DFT results

compound  space group  case  functional  result  observed
rock salt strontium selenide  -  after r2SCAN+rVV10 structural relaxation  hybrid DFT (HSE06)  calculated least direct gap 3.71 eV  smallest direct gap = 4.47 eV (NaCl type, single crystal, 2 K, direct gap at X point)
orthorhombic ZnYCsSe3  Cmcm  -  PBE0  volume 30.8 Å³/atom  volume = 29.82 Å³/atom (153 K, diffraction)